First-principles data

## monoclinic As$_2$Se$_3$ (space group C2/m), -2% (100) biaxial strain
PET-OMat-S+D3(BJ) (machine-learned potential) results
strain energy: 5.371 meV/atom
average in-plane stress (σ$_{xx}$ + σ$_{yy}$)/2 (tensile > 0): -1.878 GPa

## TiPt7Si5Ge3 (space group Pm)
PET-OMat-S (machine-learned potential) results
ΔE$_f$: -0.57 eV/atom

## 2H delafossite InCuO$_2$, pressurized to 3 GPa
GGA-PBEsol results
V/N: 13.5 Å³ per atom
experiment: InCuO2 (R-3m) at ambient pressure: volume 13.60 Å³/atom (diffraction)

## GeSc2SeTe3 (space group Imm2)
PET-OMAD-S (machine-learned potential) results
remark: without LO-TO splitting
maximum zone-center phonon frequency (no LO-TO splitting): 232 1/cm

## rhombohedral Ga$_2$Al$_3$As$_5$ (space group R3m), lattice fixed to that of In$_2$Al$_3$As$_5$
LDA results
conduction-band effective mass: 0.04 m₀

## AlB3N3As (space group Pmm2), on the lattice of AlB3N3P
HSE06 results
computed E$_g$^dir: 1.641 eV

## cubic C (space group Fd$\bar{3}$m), under biaxial strain of +1% in the (001) plane, other dimensions fixed
HSE06 results
computed energy band gap: 5.04 eV
experiment: unstrained C (diamond, Fd-3m): band gap 5.47 eV

## orthorhombic B$_2$NP (space group Pmm2), pressurized to 1 GPa
PBE+D3(BJ) results
longest B bond length in the first coordination shell: 1.549 Å
volume change: -2.983 %

## FeB-type TiSi (space group Pnma), -3.6% uniaxial strain along [100]
WC results
electronic density of states near the Fermi level (within about 0.2 eV): 0.290 states/eV per atom

## YMn8Fe4 (space group I4/mmm)
GGA-PBE results
unit-cell parameter a: 8.336 Å
lattice parameter c: 4.687 Å

## LiSbS2 (space group R-3m), +2% uniaxial strain along [11-20], other dimensions held
PBE+D2 results
computed E$_g$^dir: 0.969 eV

## tetragonal SmYAu$_2$Bi$_4$ (space group P4mm)
GGA-PBEsol results
electronic density of states near the Fermi level (within about 0.2 eV): 1.320 states/eV per atom
spin polarisation near the Fermi level: 59.89 %
largest single-site spin moment (m$_{max}$): 5.429 μB

## CsCl-type CoSi, +3.6% (111) biaxial strain
LDA results
V/N: 10.6 Å³ per atom

## tetragonal ZrTi$_3$O$_8$ (space group P$\bar{4}$m2)
SevenNet-l3i5 (machine-learned potential) results
ΔE$_f$: -3.10 eV/atom

## orthorhombic Zn$_2$SeTe (space group Pmc2$_1$), Pm chemical order, 67% hetero-pairs
GGA-PBEsol results
relative energy vs. P3m1 ordering: -12.97 meV/atom

## Al3PAs2 (space group I-4m2)
RPBE results
computed E$_g$^dir: 1.940 eV

## orthorhombic Ba$_2$LaCu$_3$O$_7$, +2% uniaxial deformation along [001]
GGA-PBEsol results
remark: doubtful
average transverse strain: -0.442 %

## trigonal Zn$_2$SSe (space group P3m1), under biaxial strain of +1% in the (0001) plane, other dimensions fixed
GGA-PBE results
mean nearest-neighbour distance: 2.404 Å
shortest bond length from Se to its first coordination sphere: 2.466 Å
longest Se bond length in the first coordination shell: 2.498 Å

## monoclinic Sc$_3$Al$_2$N$_5$ (space group C2/m), -1.5% (100) biaxial strain
GGA-PBEsol results
unit-cell parameter a: 10.15 Å
unit-cell parameter b: 3.019 Å
lattice parameter c: 7.370 Å
theoretical density: 4.344 g/cm³
mean nearest-neighbour distance: 2.097 Å
shortest bond length from Al to its first coordination sphere: 2.057 Å

## trigonal RuCo$_2$Si$_6$ (space group P$\bar{3}$m1)
LAK results
electronic density of states near the Fermi level (within about 0.2 eV): 0.324 states/eV per atom

## trigonal B$_3$PAsSb (space group P3m1)
GGA-PBE results
min. optical phonon freq. at Γ (imag. as negative): 105.0 1/cm
direction-averaged optical dielectric constant: 10.36
long-wavelength refractive index n$_∞$ averaged over polarisation directions: 3.218

## olivine-type Mg$_2$SnS$_4$, uniaxially strained by +2.4% along [010], zero transverse strain
GGA-PBE results
conduction-band effective mass: 0.27 m₀

## willemite-II Si$_3$N$_4$ (space group I$\bar{4}$3d), -1.2% uniaxial deformation along [111]
HSE06@PBE results
computed E$_g$^dir: 5.593 eV
experiment: unstrained Si3N4 (Fd-3m): band gap 5.05 eV

## WMo3Te8 (space group Pm)
PBE+rVV10L results
ΔE$_f$: -0.20 eV/atom